Calculated properties

Task: estimate the LAK result for LaLi3Sb2 [P-3m1, No. 164].
Answer: V/N 24.1 Å3/atom

Task: estimate the optB88-vdW result for KNaBaSn [F-43m].
Answer: V/N 35.3 Å3/atom

Task: estimate the hybrid DFT (HSE06) result for GaMgRu [Cmcm, No. 63].
Answer: V/N 15.7 Å3/atom

In the lab, unstrained Al2Se4Zn (I-4) shows a volume of 23.58 Å³/atom (diffraction).
Q: What does DFT (r2SCAN) give for Al2Se4Zn [P-42m, No. 111] (uniaxial [110] strain of +0.75%)?
A: The V/N is 24.0 Å3/atom.

Q: What does DFT-PBEsol give for Pd9Mg2Zn [P-3m1]?
A: The V/N is 14.7 Å3/atom.

In the lab, Mn2Sn (P63/mmc) shows a volume of 15.23 Å³/atom (diffraction).
Q: What does PET-OMat-S (machine-learned potential) give for Mn2Sn [P4/nmm]?
A: The V/N is 16.7 Å3/atom.

Task: estimate the DFT-PBEsol result for MgPd3Ti2 [P4/mmm, No. 123].
Answer: V/N 15.2 Å3/atom

Q: What does PET-OMat-S (machine-learned potential) give for NbMo4Si [Amm2] (-1% uniaxial strain along [001])?
A: The V/N is 15.6 Å3/atom.

Q: What does PET-OMat-S (machine-learned potential) give for Hg3SSe3Te2Zn3 [Cm, No. 8]?
A: The V/N is 28.4 Å3/atom.

Task: estimate the DFT-PBEsol result for In2Pd [Fm-3m, No. 225].
Answer: V/N 21.4 Å3/atom

Q: What does PET-OMAD-S (machine-learned potential) give for Ba6SSe3Te2 [C2/m, No. 12]?
A: The V/N is 36.9 Å3/atom.

When O2Ti (P21/c) is measured, the volume is 8.68 Å³/atom (diffraction).
Q: What does LDA+U give for baddeleyite-type O2Ti?
A: The V/N is 9.6 Å3/atom.

Task: estimate the DFT-PBEsol result for Ti3Ru2Zn [P4/mmm].
Answer: V/N 14.4 Å3/atom

Q: What does DFT-PBEsol give for ordered Cd0.75Mg0.25S0.5Se0.5 [R3m, No. 160]?
A: The V/N is 25.8 Å3/atom.

Q: What does DFT (LDA) give for BiIn2LaTe4 [P2/m, No. 10] (under biaxial strain of +3.6% in the (001) plane)?
A: The V/N is 34.0 Å3/atom.

As measured, CCdN2 (R-3m) has a volume of 13.10 Å³/atom (diffraction).
Task: estimate the r²SCAN+rVV10 result for CCdN2 [C2/m, No. 12].
Answer: V/N 13.0 Å3/atom